Simulation summary

When the cesium copper silver oxide Cs4Cu3AgO4 (Fmm2) is calculated with HSE06, the crystal density is 4.815 g/cc, the mean distance to the closest neighbouring atom is 2.231 angstrom, the a is 6.204 angstrom, the lattice parameter b is 14.37 angstrom, the unit cell dimension c is 13.84 angstrom and the mean Ag–neighbor distance (2 nearest neighbors) is 2.069 angstrom.
We ran r²SCAN on La2Ag4AlCdIn2 (P4mm) and found that its crystal density is 7.524 g/cc, its mean distance to the closest neighbouring atom is 2.839 angstrom, its a is 4.630 angstrom, its mean Al–neighbor distance (5 nearest neighbors) is 2.608 angstrom and its mean Cd–neighbor distance (5 nearest neighbors) is 2.753 angstrom.
We ran GGA-PBEsol on K4Ag3AuZr2S8 (C2) and found that its crystal density is 4.073 g/cc, its mean distance to the closest neighbouring atom is 2.658 angstrom, its a is 11.82 angstrom, its lattice parameter b is 11.88 angstrom, its unit cell dimension c is 7.117 angstrom and its conventional unit cell angle β is 114.4 deg.
We ran GGA-PBEsol on V3Cr3Pd2 (R32) and found that its crystal density is 8.408 g/cc, its mean distance to the closest neighbouring atom is 2.410 angstrom, its a is 6.645 angstrom, its unit cell dimension c is 8.083 angstrom, its mean V–neighbor distance (14 nearest neighbors) is 2.728 angstrom and its mean Cr–neighbor distance (14 nearest neighbors) is 2.720 angstrom.
When Zr4Au4AlGa3 (P-43m) is calculated with HSE06, the crystal density is 9.384 g/cc, the mean distance to the closest neighbouring atom is 2.706 angstrom, the a is 6.264 angstrom, the mean Ga–neighbor distance (4 nearest neighbors) is 2.718 angstrom and the mean Al–neighbor distance (4 nearest neighbors) is 2.694 angstrom.
We ran r²SCAN on ordered PbSe0.375S0.625 (P2/m) and found that its crystal density is 7.690 g/cc, its mean distance to the closest neighbouring atom is 2.995 angstrom, its a is 8.552 angstrom, its lattice parameter b is 6.073 angstrom, its unit cell dimension c is 9.551 angstrom and its conventional unit cell angle β is 116.6 deg.
When CsCa2O6I (R3) is calculated with r²SCAN, the crystal density is 4.481 g/cc, the mean distance to the closest neighbouring atom is 2.061 angstrom, the a is 5.892 angstrom, the unit cell dimension c is 16.12 angstrom and the mean Ca–neighbor distance (6 nearest neighbors) is 2.423 angstrom.
When the strontium lead telluride SrPb5Te6 (P-31m) is calculated with r²SCAN, the crystal density is 7.273 g/cc, the mean distance to the closest neighbouring atom is 3.292 angstrom, the a is 7.932 angstrom, the unit cell dimension c is 7.917 angstrom, the mean Sr–neighbor distance (6 nearest neighbors) is 3.335 angstrom and the mean Pb–neighbor distance (6 nearest neighbors) is 3.296 angstrom.
When iridium diphosphide (IrP2) (P21/c) is calculated with HSE06, the crystal density is 9.362 g/cc, the mean distance to the closest neighbouring atom is 2.244 angstrom, the a is 5.735 angstrom, the lattice parameter b is 5.785 angstrom, the unit cell dimension c is 5.841 angstrom and the conventional unit cell angle β is 111.5 deg. Measurements on it find a density of 9.325 g/cm³ (x-ray) and a = 5.74, b = 5.79, c = 5.85 Å (powder, on the paper's own axes).
We ran r2SCAN+rVV10 on MgZn2Sn5O8 (Pmm2) and found that its crystal density is 5.530 g/cc, its mean distance to the closest neighbouring atom is 2.058 angstrom, its a is 5.444 angstrom, its lattice parameter b is 5.446 angstrom, its unit cell dimension c is 8.877 angstrom and its mean Mg–neighbor distance (4 nearest neighbors) is 1.981 angstrom.
We ran r²SCAN on the tantalum vanadium iron phosphide TaV3Fe4P4 (Pm) and found that its crystal density is 8.162 g/cc, its mean distance to the closest neighbouring atom is 2.287 angstrom, its a is 5.928 angstrom, its lattice parameter b is 3.491 angstrom, its unit cell dimension c is 6.695 angstrom and its conventional unit cell angle β is 90.15 deg.
When Li4H16As3PC4O12 (P1) is calculated with HSE06+D3, the crystal density is 2.191 g/cc, the mean distance to the closest neighbouring atom is 1.308 angstrom, the a is 4.615 angstrom, the lattice parameter b is 9.419 angstrom, the unit cell dimension c is 9.476 angstrom and the mean P–neighbor distance (4 nearest neighbors) is 1.596 angstrom.
We ran GGA-PBEsol on the Ba-Zn-Sn-Pb compound Ba3Zn2Sn3Pb (Cm) and found that its crystal density is 6.390 g/cc, its mean distance to the closest neighbouring atom is 2.939 angstrom, its a is 12.88 angstrom, its lattice parameter b is 4.720 angstrom, its unit cell dimension c is 9.536 angstrom and its conventional unit cell angle β is 97.36 deg.
We ran GGA-PBEsol on the barium strontium tantalum oxide Ba3SrTa2O9 (P-3m1) and found that its crystal density is 7.219 g/cc, its mean distance to the closest neighbouring atom is 2.171 angstrom, its a is 5.913 angstrom, its unit cell dimension c is 7.639 angstrom and its mean Ta–neighbor distance (3 nearest neighbors) is 1.903 angstrom. Experimentally, it has a = 5.95, c = 7.47 Å (powder).
We ran r²SCAN on NbVCrCo (I4/mmm) (remark: doubtful) and found that its crystal density is 7.785 g/cc, its mean distance to the closest neighbouring atom is 2.602 angstrom, its a is 4.272 angstrom, its unit cell dimension c is 11.91 angstrom, its mean V–neighbor distance (14 nearest neighbors) is 2.776 angstrom and its mean Nb–neighbor distance (14 nearest neighbors) is 2.777 angstrom.
We ran r²SCAN on TaVMn2Co4 (P4/mmm) and found that its crystal density is 9.571 g/cc, its mean distance to the closest neighbouring atom is 2.519 angstrom, its mean Ta–neighbor distance (8 nearest neighbors) is 2.564 angstrom and its mean V–neighbor distance (8 nearest neighbors) is 2.504 angstrom.
We ran GGA-PBEsol on the Zr-Fe-Co-Ga compound Zr3Fe2CoGa3 (P-6) and found that its crystal density is 7.988 g/cc, its mean distance to the closest neighbouring atom is 2.558 angstrom, its a is 6.966 angstrom, its unit cell dimension c is 3.232 angstrom, its mean Co–neighbor distance (6 nearest neighbors) is 2.633 angstrom and its mean Fe–neighbor distance (6 nearest neighbors) is 2.545 angstrom.
When ordered Sn0.6Si0.1Ge0.3 (Imm2) is calculated with r²SCAN, the crystal density is 5.400 g/cc, the mean distance to the closest neighbouring atom is 2.601 angstrom, the a is 4.364 angstrom, the lattice parameter b is 21.96 angstrom, the unit cell dimension c is 6.150 angstrom and the mean Si–neighbor distance (4 nearest neighbors) is 2.479 angstrom.
When Na9Ag3Sb4O16 (P2) is calculated with HSE06, the crystal density is 5.117 g/cc, the mean distance to the closest neighbouring atom is 2.095 angstrom, the a is 6.832 angstrom, the lattice parameter b is 6.683 angstrom, the unit cell dimension c is 9.052 angstrom and the conventional unit cell angle β is 90.03 deg.
When Ca6Sc2N2BiSb3 (C2) is calculated with r²SCAN, the crystal density is 4.501 g/cc, the mean distance to the closest neighbouring atom is 2.623 angstrom, the a is 6.547 angstrom, the lattice parameter b is 16.07 angstrom, the unit cell dimension c is 6.547 angstrom and the conventional unit cell angle β is 92.62 deg.
We ran r²SCAN on Co4Se5S3 (R3) and found that its crystal density is 6.613 g/cc, its mean distance to the closest neighbouring atom is 2.332 angstrom, its a is 8.042 angstrom, its unit cell dimension c is 9.776 angstrom, its mean S–neighbor distance (4 nearest neighbors) is 2.336 angstrom and its mean Se–neighbor distance (4 nearest neighbors) is 2.398 angstrom.
When the Sr-Ni-Sn-Pb compound SrNiSn2Pb (Imm2) is calculated with r²SCAN, the crystal density is 7.684 g/cc, the mean distance to the closest neighbouring atom is 2.732 angstrom, the a is 4.769 angstrom, the lattice parameter b is 4.870 angstrom, the unit cell dimension c is 10.99 angstrom and the mean nearest-neighbour distance of Pb is 2.632 angstrom.
When RbLiSnBr5Cl (P1) is calculated with HSE06, the crystal density is 3.379 g/cc, the mean distance to the closest neighbouring atom is 2.649 angstrom, the a is 6.864 angstrom, the lattice parameter b is 6.903 angstrom, the unit cell dimension c is 7.660 angstrom and the mean Cl–neighbor distance (2 nearest neighbors) is 2.508 angstrom.
We ran GGA-PBEsol on the calcium ruthenium sulfide CaRu2S6 (P-31m) and found that its crystal density is 4.528 g/cc, its mean distance to the closest neighbouring atom is 2.367 angstrom, its a is 6.425 angstrom, its unit cell dimension c is 4.458 angstrom and its mean S–neighbor distance (2 nearest neighbors) is 2.332 angstrom.
When ZnCd3Hg6S4Te6 (Pm) is calculated with r²SCAN, the crystal density is 6.766 g/cc, the mean distance to the closest neighbouring atom is 2.644 angstrom, the a is 7.679 angstrom, the lattice parameter b is 4.428 angstrom, the unit cell dimension c is 18.23 angstrom and the conventional unit cell angle β is 98.13 deg.
We ran r²SCAN on the Lu-Li-Ag compound LuLi4Ag (P6/mmm) and found that its crystal density is 4.462 g/cc, its mean distance to the closest neighbouring atom is 2.592 angstrom, its a is 4.843 angstrom, its unit cell dimension c is 5.689 angstrom, its mean Ag–neighbor distance (12 nearest neighbors) is 3.021 angstrom and its mean Li–neighbor distance (12 nearest neighbors) is 3.055 angstrom.
When cubic BaSnO3 (Pm-3m) is calculated with HSE06, the crystal density is 7.197 g/cc, the mean distance to the closest neighbouring atom is 2.233 angstrom, the a is 4.124 angstrom and the mean Sn–neighbor distance (6 nearest neighbors) is 2.062 angstrom. In the lab, it shows a density of 7.24 g/cm³ and a = 4.13 Å (powder XRD).
When the Ta-Nb-Ni-Cu compound TaNb3Ni8Cu4 (Fmm2) is calculated with r²SCAN, the crystal density is 9.919 g/cc, the mean distance to the closest neighbouring atom is 2.497 angstrom, the a is 8.608 angstrom, the lattice parameter b is 10.42 angstrom, the unit cell dimension c is 8.836 angstrom and the mean Nb–neighbor distance (12 nearest neighbors) is 2.607 angstrom.
When K2NaUCl6 (Fm-3m) is calculated with GGA-PBEsol, the crystal density is 2.959 g/cc, the mean distance to the closest neighbouring atom is 2.903 angstrom, the a is 10.74 angstrom and the mean K–neighbor distance (12 nearest neighbors) is 3.797 angstrom.
When YCo3NiSn6 (Cm) is calculated with r²SCAN, the crystal density is 8.264 g/cc, the mean distance to the closest neighbouring atom is 2.563 angstrom, the a is 9.350 angstrom, the lattice parameter b is 9.420 angstrom, the unit cell dimension c is 6.640 angstrom and the conventional unit cell angle β is 134.6 deg.
When Hf4Se7S (Pm) is calculated with r2SCAN+D3(BJ), the crystal density is 7.131 g/cc, the mean distance to the closest neighbouring atom is 2.635 angstrom, the a is 6.467 angstrom, the lattice parameter b is 3.742 angstrom, the unit cell dimension c is 12.68 angstrom and the conventional unit cell angle β is 99.83 deg.
We ran GGA-PBEsol on NaBeZn3P3 (Cm) and found that its crystal density is 3.866 g/cc, its mean distance to the closest neighbouring atom is 2.366 angstrom, its mean Be–neighbor distance (3 nearest neighbors) is 2.340 angstrom and its mean Zn–neighbor distance (3 nearest neighbors) is 2.357 angstrom.